| compound | symmetry | case | functional | result | experiment |
|---|---|---|---|---|---|
| InGa2Sb3 | Imm2 | - | B1WC | theoretical smallest direct gap 0.450 eV | - |
| LaCuS2 | P3m1 | at 3 gigapascals | hybrid DFT (HSE06) | theoretical smallest direct gap 2.817 eV | - |
| Y2Se2Te | Immm | - | OFR2 | theoretical smallest direct gap 1.961 eV | - |
| La3YS8 | P1 | - | DFT (r2SCAN) | theoretical smallest direct gap 2.421 eV | - |
| Cs2KLuCl6 | Fm-3m | - | hybrid DFT (HSE06) | theoretical smallest direct gap 6.474 eV | - |
| Mg2AgAlSe4 | I-42m | +1.6% (001) biaxial strain | HISS | theoretical smallest direct gap 3.355 eV; energy relative to the unstrained cell 1.995 meV/atom; mean in-plane stress, positive in tension 0.777 GPa | - |
| Ge2TiCl8 | C2/m | - | hybrid DFT (HSE06) | theoretical smallest direct gap 2.338 eV | - |
| Al3B2As5 | R3m | - | TASK | theoretical smallest direct gap 1.056 eV | - |
| LaAlF6 | Fm-3m | - | evGW@r2SCAN | theoretical smallest direct gap 12.27 eV | - |
| Au2CdI4 | P-42m | fixed Ag2CdI4 cell | hybrid DFT (HSE06) | theoretical smallest direct gap 1.863 eV | - |
| Zr2Te3SeCl4 | Cm | - | hybrid DFT (HSE06) | theoretical smallest direct gap 1.768 eV | - |
| SrZnCdF6 | P312 | - | hybrid DFT (HSE06) | theoretical smallest direct gap 6.730 eV | - |
| Cs2NaTlF6 | Fm-3m | - | DFT (r2SCAN) | theoretical smallest direct gap 4.396 eV | - |
| CaCdBr2 | R-3m | - | hybrid DFT (HSE06) | theoretical smallest direct gap 2.608 eV; hole mass (harmonic mean over directions) 0.710 m_e; elastic constant C11 18.89 GPa; elastic constant C12 3.78 GPa; elastic constant C13 0.26 GPa; elastic constant C33 1.84 GPa | - |
| Sr2Sb2O2S3 | C2/m | -2.4% (001) biaxial strain | hybrid DFT (HSE06) | theoretical smallest direct gap 1.880 eV | unstrained Sr2Sb2O2S3 (P21/c): band gap = 2.44 eV (powder, diffuse reflectance) |
| two-layer pseudowollastonite (CaSiO3) | C2/c | -1% (001) biaxial strain | revPBE0 | theoretical smallest direct gap 7.508 eV | - |
| Li2SnSSe2 | Imm2 | - | rev-vdW-DF2 | theoretical smallest direct gap 0.880 eV | - |
| Li4HF3 | Pm-3m | +2.25% shear strain between [110] and [001] | DFT (LDA) | theoretical smallest direct gap 6.958 eV | - |
| K2NbAsO6 | Fm-3m | - | hybrid DFT (HSE06) | theoretical smallest direct gap 3.452 eV | - |
| ScSb3STe5 | Pm | - | HISS | theoretical smallest direct gap 1.233 eV | - |
| BaLaBS4 | C2/m | - | DD-RSH-CAM+SOC | theoretical smallest direct gap 3.526 eV | - |
| ordered ZnS0.5Te0.5 | P3m1 | - | PBE0 | theoretical smallest direct gap 1.908 eV | - |
| Sr2ZrPbO6 | Pm | - | hybrid DFT (HSE06) | theoretical smallest direct gap 3.493 eV | - |
| Sr2CuInO3S | P4/nmm | -0.8% biaxial strain in the (001) plane | DSH | theoretical smallest direct gap 3.049 eV | unstrained Sr2CuInO3S (P4/nmm): band gap = 2.29 eV (powder, diffuse reflectance) |
| Hf2SnSSe5 | Cm | [010] axis strained uniaxially by +3% | HSE06+D3(BJ) | theoretical smallest direct gap 0.803 eV; energy relative to the unstrained cell 7.001 meV/atom; uniaxial stress, positive in tension 3.086 GPa | - |
| weberite-type La3TaO7 | Cmcm | - | SCAN+rVV10 | theoretical smallest direct gap 4.070 eV | band gap = 4.6 eV (orthorhombic weberite) |
| LiCd2InSe2S2 | Fmm2 | - | hybrid DFT (HSE06) | theoretical smallest direct gap 2.292 eV | - |
| CaBeZn2S4 | P3m1 | - | LC-ωPBE | theoretical smallest direct gap 8.230 eV | - |
| Al4PAs2Sb | I-42m | [100] axis strained uniaxially by +3% | DD-RSH-CAM | theoretical smallest direct gap 1.697 eV | - |
| AlB2P2As | Imm2 | - | rSCAN | theoretical smallest direct gap 0.522 eV | - |
| BaSeBr | Immm | - | B3PW91 | theoretical smallest direct gap 3.239 eV | - |
| TiPdGe | F-43m | - | DFT-PBEsol | theoretical smallest direct gap 1.519 eV | - |